Computed values

ordered Ga0.2In0.8As0.2Sb0.8 [R3m, no. 160], +1.5% uniaxial strain along [0001]
functional: revTPSS
electronic density of states near the Fermi level (within about 0.2 eV): 0.069 states/eV per atom

ordered GeSe0.75Te0.25 [Pm, no. 6], +1.6% uniaxial strain along [010]
functional: rSCAN
harmonic mean of the directional hole effective masses: 0.359 mₑ

RuCoNiSi6 [Imm2, no. 44]
functional: r²SCAN
longest Si–X distance (X = first-shell neighbor): 2.906 Å

Li5SbO4 [C2/m, no. 12]
functional: GGA-PBEsol
atomic volume: 11.1 Å³ per atom

Cd2ZnTe3 [Immm, no. 71]
functional: OFR2
electronic density of states near the Fermi level (within about 0.2 eV): 0.487 states/eV per atom

ilmenite NiTiO3 [R-3, no. 148], +2% uniaxial strain along [0001], other dimensions held
functional: r²SCAN
maximum site-projected spin moment: 1.652 Bohr magnetons
energy relative to the unstrained structure: 3.163 meV per atom
uniaxial stress (+ tensile, − compressive): 5.573 GPa
experiment: unstrained NiTiO3 (R-3): ordered moment 2.25 μB (for Ni)

ordered Hf1.5Zr3Ti1.5FeSe2 [P31m, no. 157]
functional: PBEsol+DMFT
maximum long-time d-shell magnetic moment in the paramagnetic phase: 0.284 Bohr magnetons
largest equal-time local magnetic moment of any d shell: 1.782 Bohr magnetons
mass enhancement m*/m: 1.168

high quartz (SiO2), -2.4% uniaxial strain along [0001]
functional: M05-2X
calculated smallest direct gap: 11.03 eV
experiment: unstrained SiO2 (P42/mnm): optical gap 8.75 eV (single crystal, 290 K, optical absorption threshold)